Computed values

| crystal | space group | case | theory | remark | result | observed |
|---|---|---|---|---|---|---|
| cubic Sc<sub>3</sub>Zr | Pm-3m | - | rev-vdW-DF2 | - | electronic DOS in a window of about ±0.2 eV centered on the Fermi energy 1.502 states/eV per atom | - |
| Al2In2SnO8 | C2/m | - | r2SCAN meta-GGA | - | electron band mass 0.32 m_e | - |
| cubic RbPbIrH<sub>6</sub> | F-43m | - | vdW-DF-cx | doubtful: the cell is unstable against strain in DFT | stiffness matrix element C11 60.00 GPa; stiffness matrix element C12 24.96 GPa; stiffness matrix element C44 -17.13 GPa | - |
| tetragonal CaAg<sub>2</sub>InS<sub>4</sub> | I-42m | - | PET-MAD-S 1.6 (machine-learned potential) | - | atomic volume 22.2 Å^3/atom | - |
| tetragonal RbAgCaH<sub>4</sub> | I4mm | - | BLYP | - | hole effective mass m<sub>h</sub>* harmonically averaged over directions 1.520 m_e | - |
| cubic ordered PtAl<sub>0.25</sub>Ga<sub>0.75</sub>Ge | P-43m | - | r2SCAN+SOC | - | atomic volume 17.5 Å^3/atom | - |
| monoclinic ordered In<sub>1.5</sub>Al<sub>0.5</sub>Se<sub>3</sub> | Cm | - | HSE06+D3(BJ) | doubtful | electron band mass 0.35 m_e | - |
| HfZrGe2 | Pm | - | PET-OMAD-S (machine-learned potential) | - | highest zone-center phonon frequency of the computed cell 254.1 cm-1; excess enthalpy over a mechanical mixture of Cmcm ZrGe and Cmcm HfGe -0.612 meV per atom | - |
| cubic RhLiCu<sub>4</sub> | F-43m | - | HSE06 hybrid DFT | - | bulk modulus K 114 GPa | - |
| BaMgPdCd | Cm | - | AM05 | - | theoretical band gap 0.00 eV | - |
| ilmenite-type MgGeO<sub>3</sub> | R-3 | +1.5% isotropic strain within the (10-10) plane | HSE06 hybrid DFT | - | theoretical band gap 5.75 eV | unstrained MgGeO3 (Pbca): optical gap = 5.68 eV (polycrystal, 295 K, diffuse reflectance) |
| monoclinic Zn<sub>3</sub>Pt<sub>6</sub>CoNi<sub>2</sub> | C2/m | fixed Mg<sub>3</sub>Pt<sub>6</sub>CoNi<sub>2</sub> cell | GGA-PBEsol | - | theoretical band gap 0.00 eV | - |
| monoclinic Cs<sub>2</sub>WO<sub>2</sub>S<sub>2</sub> | C2/c | biaxially strained by -2.25% in the (001) plane, cell otherwise fixed | GGA-PBEsol | without LO-TO splitting | ω<sub>max</sub>(Γ) 892 cm-1 | - |
| Mg2AgInSe4 | I-42m | - | DFT-LDA | - | formation enthalpy -0.79 eV/atom | - |
| tetragonal NbMoCo<sub>6</sub> | P4/mmm | - | DFT-LDA | - | electronic DOS in a window of about ±0.2 eV centered on the Fermi energy 1.178 states/eV per atom; spin polarization around the Fermi energy -12.00 %; highest spin magnetic moment among all atomic sites 0.853 Bohr magnetons | - |
| monoclinic LaBiO<sub>2</sub>Se | P2<sub>1</sub>/m | ε = +3% along [001], all other strain components zero | r2SCAN meta-GGA | - | wavenumber of the lowest-lying optical phonon at the Brillouin zone centre (negative if imaginary) 55.80 cm-1; relative permittivity ε<sub>r</sub> (electronic contribution, averaged over directions) 6.502; long-wavelength refractive index n<sub>∞</sub> averaged over polarisation directions 2.550 | - |
| trigonal Ba<sub>2</sub>CdF<sub>6</sub> | P-3m1 | fixed Ba<sub>2</sub>MgF<sub>6</sub> cell | GGA-PBEsol | - | low-frequency dielectric constant 14.1 | - |
| Nb4InC2P | P-6m2 | - | SCAN | - | electronic DOS in a window of about ±0.2 eV centered on the Fermi energy 0.418 states/eV per atom | - |
| LiSnBr3 | P21/m | - | HSE06 hybrid DFT | - | theoretical band gap 3.34 eV | - |
| rhombohedral ordered NaSn<sub>0.5</sub>Ge<sub>0.5</sub>Cl<sub>3</sub> | R3 | - | HSE06 hybrid DFT | - | stiffness matrix element C13 2.25 GPa; stiffness matrix element C33 7.84 GPa; stiffness matrix element C44 3.75 GPa; Poisson's ratio (Voigt–Reuss–Hill average) 0.232; polycrystalline longitudinal elastic wave velocity v<sub>l</sub> 2.083 km s⁻¹; transverse wave speed c<sub>T</sub> in a polycrystalline solid 1.231 km s⁻¹ | - |
| monoclinic ordered Ge<sub>0.5</sub>Sn<sub>0.5</sub>SSe | Cm | - | rVV10 | - | polycrystalline shear modulus in the Voigt-Reuss-Hill approximation 18.23 GPa; VRH Young's modulus 47.03 GPa; Poisson's ratio (Voigt–Reuss–Hill average) 0.290 | - |
| tetragonal ordered SrCdSi<sub>0.5</sub>Ge<sub>0.5</sub> | P4mm | - | DFT-LDA | doubtful | free-carrier plasma energy averaged over all directions 1.986 eV; ω<sub>p</sub> (basal plane) 2.360 eV; ρ<sub>0λ</sub> averaged over transport directions 64.97 10⁻¹⁶ Ω m²; in-plane ρ<sub>0</sub> × λ (⊥ c) 48.47 10⁻¹⁶ Ω m²; ρ<sub>0λ</sub> along c 203.8 10⁻¹⁶ Ω m² | - |
| tetragonal Zr<sub>3</sub>Pd<sub>2</sub>Zn | P4mm | - | optB86b-vdW | - | theoretical band gap 0.00 eV | - |
| triclinic AlPOTeSe<sub>2</sub> | P1 | - | GGA-PBEsol | - | formation enthalpy -0.74 eV/atom | - |